How well do first-principles methods describe Sr3Au8Sn3 (Pnnm)?

### Volume
| source | value | notes |
|---|---|---|
| r²SCAN | 23.32 Å³/atom | calculated |
| measured | 22.72 Å³/atom | 273 K, diffraction |